Computed values

GGA-PBEsol predicts that GdCo3Ni2 in Cmmm (remark: not the ground state) has a formation energy from the elements of -0.13 eV per atom.
GGA-PBE predicts that a neutral B-on-Te antisite (B(Te)) in a sheet of B2S2Te (35-atom simulation cell) has a DOS within ~0.4 eV of E_F of 0.282 states/eV per atom.
SevenNet-l3i5+D3(BJ) (machine-learned potential) predicts that CdInAlO4(11-20) surface in R3m (6.7 Å thick) has a surface formation energy of 1.06 J/m^2.
PET-OMat-S (machine-learned potential) predicts that ordered Zn0.375Hg0.125Cd0.5Te in C2 has a bulk modulus of 37 GPa.
GGA-PBEsol gives a neutral Au vacancy in B2 AuZn in Pm-3m (32-atom cell) a DOS within ~0.4 eV of E_F of 0.245 states/eV per atom.
LDA gives the (010) surface of GeSi4C in Cm (3.6 Å film) (remark: doubtful: it includes the strain energy of another functional's geometry) a surface formation energy of 1.18 J/m^2.
WC gives YAlO3 in R-3c a volume of 10.1 Å³ per atom. In experiments on YAlO3 (P63/mmc), the volume is 12.34 Å³/atom (diffraction).
GGA-PBEsol gives a Ti atom occupying a Ta lattice site (Ti(Ta)) in ordered Ta0.5Nb0.5Co3 in P4/mmm (1 out of 4) an energy of substitution of -0.12 eV.
PBE+D3 gives a two-dimensional structure of B4N3P in R-3m (layer count 2) an ionisation energy of 5.97 eV.
HSE predicts that a two-dimensional structure of tungsten(IV) sulfide (WS2) has a theoretical largest E_g near the Fermi energy of 2.530 eV and a theoretical electronic gap between occupied and empty levels of 2.530 eV.
GGA-PBEsol predicts that Nb2SC MAX phase(11-20) surface (4.9 Å thick) has a mean nearest-neighbour distance of 2.222 Å, a film thickness (nucleus to nucleus) of 3.796 Å and a minimum interatomic distance of 2.111 Å.
B3LYP predicts that a neutral Zn vacancy in MgZnO2 in R-3m (28-atom cell) (remark: doubtful: the moment doesn't fit the electron count, so bands are partly filled on this k-mesh) has a theoretical largest E_g near the Fermi energy of 4.346 eV, a theoretical electronic gap between occupied and empty levels of 0.000 eV, a total spin moment per cell of 1.5 μB and a maximum atom-resolved spin moment of 0.123 μB. In experiments on MgZnO2 (alloy, P63mc), the band gap is 4.5 eV (film).
HSE06@PBE gives a sheet of Bi3SbTe6 in Pm (2 layers) a theoretical E_gap of 0.77 eV.
GGA-PBEsol predicts that a sheet of WMoSe4 has a cell length a of 3.271 Å, a b of 5.666 Å, a mean nearest-neighbour distance of 2.520 Å, a separation of the outermost nuclei along the surface normal of 3.340 Å and an average distance between Se and its 3 nearest neighbours of 2.521 Å.
PBE0@PBE gives zinc-blende gallium monophosphide(110) surface (5.8 Å thick) a theoretical minimum direct energy gap of 2.290 eV. In the lab, bulk GaP (zincblende, F-43m) shows a smallest direct gap of 2.78 eV (300 K, at zone centre).
PBE+D3(BJ) predicts that the (010) surface of SnGe5 in Imm2 (18.5 Å film, hydrogen-capped) has an electron affinity χ of 4.00 eV.
GGA-PBE gives W2MoSi6(010) surface in Fmmm (15.7 Å thick) a surface formation energy of 2.44 J/m^2.
rVV10 gives C in R-3m a theoretical electronic gap between occupied and empty levels of 0.000 eV.
PET-OMat-S (machine-learned potential) predicts that a neutral Si vacancy in Si4Sn3Ge in P-43m (32-atom cell, from the pure elements) has a defect formation energy of 1.56 eV.
GGA-PBEsol predicts that ordered PtGe0.5Si0.5 in P2_1/m has a DOS within ~0.4 eV of E_F of 0.263 states/eV per atom.
MACE-MPA-0 (machine-learned potential) predicts that Te substituting for Se (next to 2 Mo and 1 W) in NbW2MoSe8 in Pmm2 (1 in 16) (remark: doubtful: it includes the strain energy of another functional's geometry) has an energy of substitution of 0.59 eV.
r²SCAN gives a Si atom occupying an In lattice site (Si(In)) (next to 2 As and 2 P) in In3Ga3PAs5 in Pmm2 (1 out of 6) a cell length a of 4.116 Å, a b of 12.43 Å, a lattice constant c of 5.800 Å, a mean dopant-site bond length (CN = 4) of 2.376 Å and a relative change in mean atomic volume of -1.098 %.
r²SCAN predicts that HfZr2N3(110) surface in I4/mmm (4.5 Å thick) has a work function φ of 2.53 eV.
LAK predicts that MoW2O9 in P-3m1 (remark: doubtful: it includes the strain energy of another functional's geometry) has a formation energy from the elements of -2.24 eV per atom.
GGA-PBE gives the neutral O interstitial (O(i)) in Au4Al5Zn3 in P-42m (24-atom simulation cell) a DOS within ~0.4 eV of E_F of 0.324 states/eV per atom.
PBE+U predicts that CoCrFeO4 in Imma (remark: not the ground state) has a net magnetization of 1.57 μB per atom. When CoCrFeO4 (spinel, Fd-3m) is measured, the saturation moment per atom is 0.143 μB.
GGA-PBE predicts that a two-dimensional structure of BiSc2SbTe6 has a cell length a of 4.230 Å, a b of 7.525 Å, a mean nearest-neighbour distance of 2.938 Å, a separation of the outermost nuclei along the surface normal of 7.270 Å and an average distance between Sc and its 6 nearest neighbours of 2.972 Å.
MACE-MPA-0 (machine-learned potential) predicts that 3R-silver indium oxide(11-20) surface (4.9 Å thick) has a surface formation energy of 0.84 J/m^2.
GGA-PBE gives CrB-type YGe(010) surface in Cmcm (10.8 Å thick) a mean nearest-neighbour distance of 2.855 Å, a film thickness (nucleus to nucleus) of 8.154 Å and a minimum interatomic distance of 2.750 Å.
GGA-PBE gives NiCu(11-20) surface in P-6m2 (8.6 Å thick) (remark: doubtful) a DOS spin polarization near E_F of -43.10 %.
GGA-PBEsol predicts that W substituting for Ti (3-fold site) in Ti4TeS3 in P-6m2 (25% W) has a DOS within ~0.4 eV of E_F of 0.749 states/eV per atom.
GGA-PBE gives CoNiGeSi(001) surface in P2_1 (4.5 Å thick) a theoretical E_gap of 0.00 eV.